Calculated properties

At the PBEsol level, Co2Ni2SiGe (space group Pm) (-0.75% [001] uniaxial strain) shows a largest Co–ligand distance in the first coordination shell of 2.754 Å and a mean strain normal to the load axis of 0.263 %.

At the MACE-MPA-0 (machine-learned potential) level, La2Ru6InSi3 (space group Pmm2) (remark: doubtful: it relaxed to a cell whose proportions differ from the given one's by over 8%) shows a softest optical mode frequency at q = 0 (negative if unstable) of 35.30 cm⁻¹.

According to B3LYP, MgAl2O4 (space group Fd-3m) (using the MgGa2O4 cell parameters) has a calculated VBM–CBM gap of 6.65 eV.

According to EAM (force field), MoAl2 (space group Fm-3m) has a cell volume per atom of 21.2 Å3/atom.

According to PBE, Lu2Sc2Si3 (space group P-6m2) (6 GPa) has a calculated VBM–CBM gap of 0.00 eV.

According to r2SCAN, Pb2SnSe2Te (space group P3m1) (at 1.5 GPa) has a calculated minimum vertical band gap of 0.392 eV.

According to PBE, In3AlGa2P3As3 (space group P31c) has a bulk modulus B of 56 GPa.

At the CHGNet 0.3.0 (machine-learned potential) level, Cs4TiSnCl12 (space group P4/mmm) (0.5 GPa) shows a cell volume per atom of 32.1 Å3/atom.

At the r2SCAN level, Hg3BN3 (space group P4/mmm) shows an E_form of 0.71 eV/atom.

In the lab, PtMn (tetragonal, P4/mmm) shows an ordered moment of 4.3 μB (for Mn, 290 K). At the WC level, B2 PtMn (space group Pm-3m) (remark: not the ground state) shows a maximum site-projected spin moment of 3.831 Bohr magnetons.

In the lab, Nb3Ge (Pm-3n) shows a volume of 17.25 Å³/atom (diffraction). According to PBEsol, A15 Nb3Ge (space group Pm-3n) has a cell volume per atom of 16.6 Å3/atom.

At the r2SCAN level, SnSi4C5 (space group P3m1) (+1.12% shear strain between [1-100] and [11-20]) shows a hole effective mass (harmonic mean over directions) of 0.631 m₀.

According to LDA, In3Sb (space group Pmm2) has a lattice parameter a of 3.111 Å, a lattice parameter b of 5.359 Å, a unit-cell edge length c of 6.079 Å, a mass per unit volume of 7.638 g/cc, a mean nearest-neighbour distance of 3.111 Å and a shortest bond length from In to its first coordination sphere of 3.111 Å.

At the optB88-vdW level, W2Mo2S3Se5 (space group Cm) (+2% isotropic strain within the (100) plane) shows an electron effective mass m* of 0.56 m₀.

According to PBEsol, Ta3WC4 (space group R-3m) has a lattice parameter a of 3.126 Å, a unit-cell edge length c of 30.58 Å, a mass per unit volume of 14.91 g/cc, a mean nearest-neighbour distance of 2.202 Å, a shortest bond length from Ta to its first coordination sphere of 2.209 Å and a largest Ta–ligand distance in the first coordination shell of 2.221 Å.

As measured, unstrained SiO2 (β-quartz, P6222) has a = 4.997, c = 5.458 Å (high-temperature phase, listed with 575 C) and a density of 2.53 g/cm³ (high-temperature phase). According to PBE, SiO2 (space group P6222) (+1.6% isotropic strain within the (11-20) plane) has a lattice parameter a of 5.148 Å, a unit-cell edge length c of 5.677 Å, a mass per unit volume of 2.335 g/cc, a mean nearest-neighbour distance of 1.629 Å, a shortest bond length from Si to its first coordination sphere of 1.626 Å and a largest Si–ligand distance in the first coordination shell of 1.632 Å.

At the PBEsol level, W3GaN (space group Pm-3m) shows a DOS within ~0.2 eV of E_F of 0.484 states/eV per atom.

At the RPBE level, LaCeCu2Sn2 (space group P-6m2) (remark: doubtful) shows a DOS within ~0.4 eV of E_F of 1.209 states/eV per atom and a spin polarization near the Fermi level of 50.79 %.

According to r2SCAN, monoclinic BaBiO3 (space group C2/m) (shear strain of +1.12% between the [100] and [010] directions) has a calculated minimum vertical band gap of 1.229 eV.

At the PBEsol level, MnCoPtNi (space group Imma) (remark: doubtful) shows a unit-cell edge length c of 5.129 Å, a mean nearest-neighbour distance of 2.564 Å and a shortest bond length from Pt to its first coordination sphere of 2.564 Å.

At the LDA+SOC level, Sn (space group Pm-3m) (remark: doubtful) shows a DOS within ~0.2 eV of E_F of 0.555 states/eV per atom and an average Fermi velocity of 13.31 10⁵ m/s.

According to PBE, CsLiTa2O6 (space group Amm2) has a softest optical mode frequency at q = 0 (negative if unstable) of -181.4 cm⁻¹ and a mean high-frequency relative permittivity of 4.830.

Experiment gives Mg2SiO4 (forsterite, Pnma) an optical gap of 7.5 eV (single crystal, onset of absorption, possibly excitonic, band gap may be higher, optical transmission). At the r2SCAN level, Mg2SiO4 (space group Fd-3m) shows a calculated minimum vertical band gap of 5.987 eV.

According to LDA, Al2B4N5As (space group P3m1) has a DOS within ~0.4 eV of E_F of 0.164 states/eV per atom.